DFT results

| Compound | Symmetry | Functional | Remark | Volume per atom [Å^3/atom] | experimental value |
|---|---|---|---|---|---|
| CaB3O3(OH)5·4H2O | P2_1/c | PBE0 | - | 8.6 | - |
| manganese niobate | Pbcn | r²SCAN+rVV10 | - | 11.6 | volume 11.73 Å³/atom (diffraction) |
| vanadyl molybdate | P4/n | r²SCAN+D3 | D3 may have made this false | 12.9 | volume 13.30 Å³/atom (diffraction) |
| NaCl-type strontium telluride | - | rev-vdW-DF2 | - | 36.9 | - |
| β-dimolybdenum nitride | - | r²SCAN+D3 | - | 11.8 | volume 11.76 Å³/atom (diffraction) |
| uranium diboride | P6/mmm | PBE0 | - | 11.2 | volume 11.28 Å³/atom (diffraction) |
| fluorite-type cobalt disilicide | - | r²SCAN+D3 | - | 12.3 | volume 12.87 Å³/atom (diffraction) |
| K2FeGe3Se8 | P2_1 | r²SCAN+D4 | - | 28.6 | volume 28.22 Å³/atom (153 K, diffraction) |
| AlB2-type holmium diboride | - | rVV10 | - | 12.1 | volume 11.85 Å³/atom (diffraction) |
| sulvanite Cu3VS4 | P-43m | vdW-DF3-opt2 | - | 19.2 | volume 19.59 Å³/atom (diffraction) |
| boron carbide | Cm | r²SCAN0 | - | 7.1 | - |
| LiSAF | P-31c | vdW-DF-cx | - | 12.9 | - |
| BaY2ZnO5 | Pnma | BLYP | - | 14.7 | volume 13.81 Å³/atom (diffraction) |
| aluminum chloride | C2/m | vdW-DF2 | - | 23.7 | volume 22.09 Å³/atom (diffraction) |
| B2 ScPd | - | r²SCAN0 | - | 17.8 | volume 17.69 Å³/atom (diffraction) |
| Li3NiCoMnO6 | C2 | HSE06 | - | 8.3 | - |
| hauerite (manganese disulfide) | Pa-3 | rev-vdW-DF2 | - | 13.9 | volume 18.76 Å³/atom (diffraction) |
| BeAlSiO4(OH) | P21/c | revPBE | - | 9.1 | volume 8.67 Å³/atom (diffraction) |
| titanium oxybromide | Pmmn | r²SCANh | - | 19.4 | volume 18.77 Å³/atom (diffraction) |
| o-silicon phosphide | - | PBE | - | 23.7 | volume 20.64 Å³/atom (293 K, diffraction) |
| Pb7Bi4Se13 | C2/m | revPBE | - | 31.8 | volume 28.43 Å³/atom (100 K, diffraction) |
| tungsten tetraboride | P6_3/mmc | rev-vdW-DF2 | - | 8.3 | - |
| geversite (platinum diantimonide) | - | PBE+D3 | - | 22.6 | volume 22.28 Å³/atom (diffraction) |
| galena (lead sulfide) | - | OFR2 | - | 25.8 | volume 26.06 Å³/atom (250 K, diffraction) |